First-principles data

HSE06 hybrid DFT predicts that InTi (space group P4/mmm, tetragonal) has a density of electronic states g(E) within roughly 0.2 eV on either side of the Fermi level of 0.509 states/eV per atom and an average Fermi velocity of 5.428 10⁵ m/s.
PBEsol+U predicts that Cu3YLa2O6 (space group C2/m, monoclinic) (remark: doubtful) has a hole effective mass (harmonic mean over directions) of 3.528 mₑ.
r2SCAN meta-GGA gives Ni5Hf (space group Cmmm, orthorhombic) an atomic volume of 12 Å^3/atom.
DFT (PBEsol) predicts that ordered Hf1.5Zr0.5Rh (space group P4/mmm, tetragonal) has an E_form of -0.6 eV/atom.
HSE06 hybrid DFT predicts that SnPt2Rh (space group P4/mmm, tetragonal) (under uniaxial strain of +2.4% in the [110] direction, other dimensions fixed) has a lowest q = 0 optical phonon frequency ν_opt (minus sign if imaginary) of 101.0 1/cm.
HLE17 gives MoW3S7O (space group Pm, monoclinic) a hole effective mass (harmonic mean over directions) of 0.846 mₑ.
TASK predicts that ZnLiKTe2 (space group I-4m2, tetragonal) (remark: doubtful) has a hole effective mass (harmonic mean over directions) of 0.657 mₑ.
DFT (PBEsol) gives CoLi2Sr2O2S2 (space group I4/mmm, tetragonal) an E_form of -1.8 eV/atom.
r2SCAN+rVV10 predicts that MoWSnS6 (space group Cm, monoclinic) (remark: without LO-TO splitting) has a highest phonon wavenumber at q = 0 (without LO–TO splitting) of 430 1/cm.
r2SCAN meta-GGA predicts that MoP (molybdenum monophosphide) (space group P-6m2, hexagonal) ((11-20) plane strained biaxially by +1%) has a lattice parameter a of 3.255 angstrom, a c of 3.211 angstrom, a crystallographic density D_x of 7.218 g/cm³, an average nearest-neighbor distance ⟨d_NN⟩ of 2.462 angstrom, a shortest P–neighbor distance in the first coordination shell of 2.462 angstrom and a maximum first-shell bond length around phosphorus of 2.471 angstrom. In experiments on unstrained MoP (P-6m2), the density is 7.271 g/cm³ (X-ray). In experiments on unstrained MoP (WC type, hexagonal, P-6m2), a = 3.23, c = 3.207 Å.
PBEsol+D3(BJ) gives Mg2Si (space group Fm-3m) (+1.5% biaxial strain in the (110) plane) a strain energy per atom of 3.995 meV per atom and a mean biaxial stress (tension positive) of 2.047 GPa.
B3LYP predicts that In2CuLiTe4 (space group I-42m, tetragonal) has a computed lowest direct band-gap energy E_dir of 1.324 eV.
HSE06 hybrid DFT gives Mg2TeS (space group Cm) a crystallographic density D_x of 3.121 g/cm³, an average nearest-neighbor distance ⟨d_NN⟩ of 2.548 angstrom, a lattice parameter a of 15.73 angstrom, a lattice parameter b of 4.312 angstrom, a c of 7.414 angstrom and a ∠(a, c) of the conventional cell of 118.2 deg.
HISS predicts that Co2PdPt5 (space group I4/mmm) (+1.2% uniaxial strain along [001]) has an atomic volume of 15 Å^3/atom.
r2SCAN meta-GGA gives SnMgK2Te4 (space group I-42m, tetragonal) (remark: without LO-TO splitting) a highest phonon wavenumber at q = 0 (without LO–TO splitting) of 251 1/cm.
DFT (PBEsol) gives Zr4Si7Ge (space group Cm) a longitudinal wave velocity of the polycrystalline aggregate of 7.064 km s⁻¹, a polycrystalline transverse sound velocity of 4.317 km s⁻¹ and a Debye temperature Θ_D from the average sound velocity of 557.7 K.
DFT (PBEsol) gives NaNCO (space group R-3, rhombohedral) an atomic volume of 18 Å^3/atom.
HSE06 hybrid DFT gives Nb4CN3 (space group Amm2) an atomic volume of 11 Å^3/atom.
r2SCAN meta-GGA gives SrAgI2Br (space group C2) (on the lattice of BaAgI2Br) a computed lowest direct band-gap energy E_dir of 3.049 eV.
r2SCAN+rVV10 predicts that TiAg2Na2Se4 (space group C222, orthorhombic) has a computed band gap of 1.3 eV.
AM05 predicts that Sn2AuPd (space group P-3m1, trigonal) (remark: doubtful) has an average Fermi velocity of 9.306 10⁵ m/s.
MS2 gives CuAu2Ti (space group P4mm, tetragonal) a density of electronic states g(E) within roughly 0.2 eV on either side of the Fermi level of 0.632 states/eV per atom, an average Fermi velocity of 3.214 10⁵ m/s, a degree of spin polarisation around E_F of 28.64 % and a max. atomic spin moment m_s of 0.515 μ_B.
MACE-MPA-0 (machine-learned potential) predicts that SnInAu (space group R-3m, rhombohedral) has a C44 of 18.69 GPa, a Poisson's ratio (Hill) of 0.372, a longitudinal wave velocity of the polycrystalline aggregate of 2.965 km s⁻¹, a polycrystalline transverse sound velocity of 1.339 km s⁻¹ and a Debye temperature Θ_D from the average sound velocity of 152.6 K.
PET-OMat-S (machine-learned potential) gives WTa2Zr (space group P4/mmm, tetragonal) an atomic volume of 19 Å^3/atom.
SCAN predicts that CoLa (space group R-3m, rhombohedral) (remark: doubtful: it includes the strain energy of another functional's geometry) has an E_form of 0.0 eV/atom.
rSCAN predicts that Li2Hg2PSb (space group R3m) has a density of electronic states g(E) within roughly 0.2 eV on either side of the Fermi level of 0.065 states/eV per atom.
evGW@r2SCAN predicts that MgLiCsS2 (space group C2/m, monoclinic) has a computed band gap of 5.6 eV.
EAM (force field) predicts that MgAg2Al2 (space group C2/m) (at 4.5 GPa) (remark: doubtful: it relaxed to a cell whose proportions differ from the given one's by over 8%) has a lowest q = 0 optical phonon frequency ν_opt (minus sign if imaginary) of 34.41 1/cm.
DFT (PBEsol) predicts that Pd3W (space group I4/mmm, tetragonal) has a phonon-limited basal-plane resistivity at 300 K of 13.34 μΩ-cm, an e-ph resistivity at 300 K (I ∥ c) of 41.46 μΩ-cm, a λ_ep of 0.320 and an electron mean free path (EMFP) at 300 K of 6.697 nm.
PET-MAD-S 1.6 (machine-learned potential) gives InAg3 (space group P63/mmc, hexagonal) an atomic volume of 18 Å^3/atom. In experiments on InAg3 (Pm-3m), the volume is 17.79 Å³/atom (diffraction).
HSE06 hybrid DFT gives ordered AgIn0.5Ga0.5Te2 (space group I-4, tetragonal) (under 8 GPa pressure) an atomic volume of 28 Å^3/atom.
HSE06 hybrid DFT predicts that ordered Sn0.125Ge0.125Si0.75 (space group Pmm2, orthorhombic) ([010], [001] shear strain component = +3%) has a lowest q = 0 optical phonon frequency ν_opt (minus sign if imaginary) of 78.06 1/cm.